First-principles data

Compound  Space group  System  Functional  Remark  Result  experiment
Ba2LaNbO6  C2/m  -  MACE-MPA-0 (machine-learned potential)  -  cell volume per atom 16.7 Å³/atom  volume 15.61 Å³/atom (300 K, diffraction)
W4Mo3N7  P3m1  -  PBE  doubtful: it includes the strain energy of another functional's geometry  configurational energy relative to the ordered P-6m2 structure containing 21% unlike pairs 6.478 meV per atom  -
hexagonal LiIO3  -  biaxially strained by +1% in the (0001) plane  PBE  -  theoretical minimum direct band gap 3.802 eV  -
CoMnV2O7  C2  -  LDA  -  electronic DOS in a window of about ±0.4 eV centered on the Fermi energy 0.398 states/eV per atom; degree of spin polarisation around EF 32.58 %; max. atomic spin moment ms 3.965 μ_B  -